DFT results

C15 Co2Y, (111)-plane biaxial strain: -0.8% / GGA-PBEsol / length of lattice vector a: 7.026 Å / ρ: 7.922 g/cm³ / mean nearest-neighbor separation: 2.618 Å / minimum first-shell distance around Co: 2.470 Å / longest Co–neighbour distance in the first coordination sphere: 2.498 Å / (111) out-of-plane strain: 0.876 %; vs observed: unstrained Co2Y (Laves phase, Fd-3m): a = 7.216 Å (X-ray powder diffraction)
ordered ZrSe1.6Te0.4 in P3m1, (0001)-plane biaxial strain: -1% / r2SCAN+rVV10 / length of lattice vector a: 3.788 Å / lattice parameter c: 31.80 Å / ρ: 5.644 g/cm³ / mean nearest-neighbor separation: 2.713 Å / minimum first-shell distance around Se: 2.664 Å / longest Se–neighbour distance in the first coordination sphere: 2.695 Å
GaGeMn in P4/nmm / GGA-PBEsol / length of lattice vector a: 3.879 Å / lattice parameter c: 5.752 Å / ρ: 7.569 g/cm³ / mean nearest-neighbor separation: 2.488 Å / minimum first-shell distance around Ge: 2.478 Å / longest Ge–neighbour distance in the first coordination sphere: 2.745 Å; vs observed: a = 3.963, c = 5.895 Å (Cu2Sb type)
MgCu2-type Ni2Sc, at 5 GPa / r2SCAN meta-GGA / length of lattice vector a: 6.786 Å / ρ: 6.902 g/cm³ / mean nearest-neighbor separation: 2.537 Å / minimum first-shell distance around Ni: 2.399 Å / longest Ni–neighbour distance in the first coordination sphere: 2.399 Å / relative change in volume ΔV/V_0: -2.996 %; vs observed: Ni2Sc (Fd-3m) at ambient pressure: a = 6.906 Å (diffraction)
Pt2S3Te in Pm / r2SCAN+D3(BJ) / length of lattice vector a: 5.191 Å / b: 3.663 Å / lattice parameter c: 6.354 Å / ρ: 8.439 g/cm³ / mean nearest-neighbor separation: 2.432 Å
CaGeMg in P-62m / r2SCAN meta-GGA / length of lattice vector a: 7.306 Å / lattice parameter c: 4.477 Å / ρ: 3.298 g/cm³ / mean nearest-neighbor separation: 2.896 Å / minimum first-shell distance around Mg: 2.781 Å / longest Mg–neighbour distance in the first coordination sphere: 3.500 Å
Y2Mn2Ga2B in C2/m, -0.5% biaxial strain in the (100) plane / r2SCAN meta-GGA / length of lattice vector a: 10.43 Å / b: 3.733 Å / lattice parameter c: 7.064 Å / ρ: 6.281 g/cm³ / mean nearest-neighbor separation: 2.283 Å / minimum first-shell distance around Ga: 2.444 Å
AgCr4S8Zn in F-43m / r2SCAN meta-GGA / length of lattice vector a: 10.07 Å / ρ: 4.143 g/cm³ / mean nearest-neighbor separation: 2.370 Å
Pu2Rh2In in P4/mbm / GGA-PBEsol / length of lattice vector a: 7.415 Å / lattice parameter c: 3.667 Å / ρ: 13.32 g/cm³ / mean nearest-neighbor separation: 2.780 Å / minimum first-shell distance around Pu: 2.758 Å / longest Pu–neighbour distance in the first coordination sphere: 2.909 Å
LiNaTe2Zn in P3m1, (0001)-plane biaxial strain: +1.5% / HSE06 hybrid DFT / length of lattice vector a: 4.538 Å / lattice parameter c: 7.583 Å / ρ: 4.304 g/cm³ / mean nearest-neighbor separation: 2.788 Å / minimum first-shell distance around Li: 2.724 Å / longest Li–neighbour distance in the first coordination sphere: 3.228 Å
KLaO6Ta2 in Fm-3m / r2SCAN meta-GGA / length of lattice vector a: 8.050 Å / ρ: 8.096 g/cm³ / mean nearest-neighbor separation: 2.179 Å
Bi2NiSc in P4/nmm, at 2 GPa / r2SCAN meta-GGA / length of lattice vector a: 4.425 Å / lattice parameter c: 8.886 Å / ρ: 9.954 g/cm³ / mean nearest-neighbor separation: 2.830 Å / minimum first-shell distance around Ni: 2.617 Å / longest Ni–neighbour distance in the first coordination sphere: 3.129 Å
AgClH2O in Pmma, (001)-plane biaxial strain: -1% / r2SCAN meta-GGA / length of lattice vector a: 6.114 Å / b: 4.032 Å / lattice parameter c: 5.580 Å / ρ: 3.895 g/cm³ / mean nearest-neighbor separation: 1.532 Å / minimum first-shell distance around Cl: 2.234 Å
Pd2Cu13 in P-1 / r2SCAN meta-GGA / length of lattice vector a: 5.720 Å / b: 5.769 Å / lattice parameter c: 6.292 Å / ρ: 9.622 g/cm³ / mean nearest-neighbor separation: 2.514 Å
AgAuS4 in P2/c, (001)-plane biaxial strain: +2% / HSE06 hybrid DFT / length of lattice vector a: 8.203 Å / b: 4.475 Å / lattice parameter c: 8.518 Å / ρ: 5.460 g/cm³ / mean nearest-neighbor separation: 2.184 Å / minimum first-shell distance around S: 2.038 Å
Au5In2Sn2 in P-3m1, at 0.5 GPa / GGA-PBEsol / length of lattice vector a: 4.317 Å / lattice parameter c: 11.82 Å / ρ: 12.64 g/cm³ / mean nearest-neighbor separation: 2.807 Å
Al3As7Ga4 in C2, ordered C2 structure with 62% unlike-atom pairs / GGA-PBEsol / length of lattice vector a: 12.72 Å / b: 5.687 Å / lattice parameter c: 8.993 Å / ρ: 4.560 g/cm³ / mean nearest-neighbor separation: 2.461 Å / cell angle beta (conventional cell): 98.12 deg
Ta6W in C2/m / r2SCAN meta-GGA / length of lattice vector a: 10.42 Å / b: 3.267 Å / lattice parameter c: 7.383 Å / ρ: 16.95 g/cm³ / mean nearest-neighbor separation: 2.801 Å / cell angle beta (conventional cell): 98.21 deg
MgZnW2O8 in P2 / GGA-PBEsol / length of lattice vector a: 4.683 Å / b: 5.698 Å / lattice parameter c: 4.930 Å / ρ: 7.389 g/cm³ / mean nearest-neighbor separation: 1.881 Å / cell angle beta (conventional cell): 90.50 deg
ordered Hg0.5Zn0.5Se0.5Te0.5 in P-4m2 / r2SCAN meta-GGA / length of lattice vector a: 4.332 Å / lattice parameter c: 12.30 Å / ρ: 6.799 g/cm³ / mean nearest-neighbor separation: 2.601 Å
Mn2Rh3Sb in P-3m1, +1.5% biaxial strain in the (0001) plane / GGA-PBEsol / length of lattice vector a: 4.406 Å / lattice parameter c: 5.303 Å / ρ: 10.06 g/cm³ / mean nearest-neighbor separation: 2.607 Å / minimum first-shell distance around Mn: 2.585 Å / longest Mn–neighbour distance in the first coordination sphere: 3.129 Å
CuScF4 in P-43m, at 4 GPa / r2SCAN meta-GGA (remark: doubtful) / length of lattice vector a: 4.471 Å / ρ: 3.429 g/cm³ / mean nearest-neighbor separation: 1.912 Å / ⟨d_NN⟩ (Sc site, 4-fold coordination): 1.900 Å
AlFeH6Na in P312, (0001)-plane biaxial strain: +0.75% / HSE06 hybrid DFT / length of lattice vector a: 4.317 Å / lattice parameter c: 5.053 Å / ρ: 2.278 g/cm³ / mean nearest-neighbor separation: 1.688 Å / minimum first-shell distance around Fe: 1.599 Å / longest Fe–neighbour distance in the first coordination sphere: 1.599 Å
C10H5Cl2NO2 in P-1, at 1 GPa / HSE06+D3 / length of lattice vector a: 7.353 Å / b: 7.914 Å / lattice parameter c: 8.631 Å / ρ: 1.848 g/cm³ / mean nearest-neighbor separation: 1.237 Å / minimum first-shell distance around H: 1.031 Å; vs observed: C10H5Cl2NO2 (P-1): a = 7.5, b = 8.402, c = 8.732 Å (single crystal, 173 K, single-crystal X-ray diffraction, on the paper's own axes)